Calculations on Ba3TlH (space group No. 221) with r2SCAN meta-GGA yield an atomic volume of 35.4 A^3/atom.

With r2SCAN meta-GGA, we obtain for Ba4Hf3TiO12 (space group No. 229) an atomic volume of 14.1 A^3/atom.

Calculations on (H3O)NO3 (space group R3) with HSE06 hybrid DFT yield a computed bandgap of 5.65 eV.

With r2SCAN meta-GGA, we obtain for NaBa3S3Br (space group R3m) a net spin moment of 0.00 Bohr magnetons per atom.

Calculations on tin hexaselenohypodiphosphate (space group No. 7) with r2SCAN+rVV10 yield an atomic volume of 26.2 A^3/atom. Experimentally, Sn2P2Se6 (P21/c) has a volume of 25.25 Å³/atom (diffraction).

With a calculation of effective masses (r2SCAN on HSE06's structure, without spin-orbit coupling), we obtain for zinc-blende copper monochloride (space group No. 216) an avg. mh* of 1.92 m0, an electron effective mass for density of states calculations of 0.28 m0, an electron effective mass in the lightest direction of 0.29 m0, an effective electron mass mn* in the direction of largest mass of 0.29 m0, a vertical energy gap from the conduction band edge to the next band up of 5.00 eV and a valence-band DOS effective mass of 4.99 m0. Experimentally, it has a hole mass of 2 m_e (experimental value from a literature table) and an electron mass of 0.43 m_e (experimental value from a literature table).

Calculations on BiCdAsBr2 (space group No. 156) with r2SCAN+D4 yield an electron effective mass for density of states calculations of 0.12 m0, a minimum CB to CB+1 separation ΔE_min around the CBM of 1.20 eV, an electron effective mass in the lightest direction of 0.11 m0, an effective electron mass mn* in the direction of largest mass of 0.17 m0, a vertical energy gap from the conduction band edge to the next band up of 1.33 eV and a valence-band DOS effective mass of 3.07 m0.

With r2SCAN meta-GGA, we obtain for VNiSn (space group No. 194) a net spin moment of 0.00 Bohr magnetons per atom.

With linear response in r2SCAN, we obtain for Zr4Ni4Pb3Bi (space group No. 215) an electron-phonon mass enhancement parameter λ at the r2SCAN level of 0.14.

Calculations on Na3HgTl (space group No. 160) with r2SCAN meta-GGA yield a ΔEf of -0.17 eV/atom.

With r2SCAN meta-GGA, we obtain for RbIrPbH6 (space group No. 160) a signed distance to the hull of all other phases (positive above) of -6 meV per atom.

With r2SCAN meta-GGA, we obtain for SrTl3 (space group No. 139) a theoretical density of 9.52 g/cm3, a signed distance to the hull of all other phases (positive above) of 46 meV per atom, a cohesive energy Ec of 2.30 eV/atom and a density of states at the Fermi energy of 0.50 per eV per atom.

With r2SCAN meta-GGA, we obtain for BaRh2P2 (space group I4/mmm) a highest Γ-point phonon frequency without LO–TO splitting of 380 cm^-1, a minimum optical vibrational frequency of 80 cm^-1 and an RMS phonon frequency of 223 cm^-1.

With r2SCAN meta-GGA, we obtain for CuIn2Ge2P5 (space group C2) a hole effective mass in the lightest direction of 0.14 m0, a mh* along the heaviest direction of 1.76 m0, a valence-band DOS effective mass of 0.48 m0, a VB1–VB2 splitting at the VBM of 0.22 eV, a minimum splitting between the top two valence bands near the VBM of 0.14 eV and a splitting between the spin-up and spin-down valence band maxima of 0.00 eV.

Calculations on KNaPdTe2 (space group Cmc21) with r2SCAN meta-GGA yield a low-frequency dielectric constant of 11.9.

Calculations on NaVWO6 (space group No. 9) with r2SCAN meta-GGA yield a net spin moment of 0.00 Bohr magnetons per atom.

With r2SCAN meta-GGA, we obtain for Ac2MgHfO6 (space group P21/c) a ΔEf of -3.62 eV/atom.

Calculations on Pb5Bi2 (space group No. 166) with r2SCAN+rVV10 yield an atomic volume of 30.5 A^3/atom.

With r2SCAN meta-GGA, we obtain for wolframite-type manganese tungsten oxide a maximum on-site magnetic moment of 4.08 μ_B, a magnetisation μ0M of 0.00 T and an E(lowest non-FM order) − E(FM) of -22 meV per magnetic atom. Experimentally, it has an ordered moment of 4.5 μB (wolframite, monoclinic P2/c, for Mn, 9 K, neutron diffraction).

With a learned potential, on a structure that the potential relaxed and DFT didn't, we obtain for Cu3PdTaTe4 (space group No. 160) a MLIP-relaxed volume (no DFT relaxation) of 23.33 A^3/atom, an E_f (MLIP energy and geometry, not DFT-relaxed) of -0.275 eV/atom and a MLP-predicted formation energy with respect to competing phases for a structure relaxed by the MLP only, without DFT of 61 meV per atom.

With HSE06 hybrid DFT, we obtain for InGaS2 (space group Pmn21) a computed minimum direct band gap of 2.73 eV.

With r2SCAN+rVV10, we obtain for KLiBeF4 (space group P63) a net spin moment of 0.00 Bohr magnetons per atom.

Calculations on Cs2PdCl2F3 (space group No. 139) with r2SCAN meta-GGA yield an atomic volume of 27.5 A^3/atom.

Calculations on RbNaO (space group No. 129) with PBEsol, quasi-harmonic to first order yield an orientationally averaged linear TEC α at T = 300 K (GGA-PBEsol) of 38.5 ppm/K and an average Grüneisen parameter at 300 K (PBEsol) of 1.93.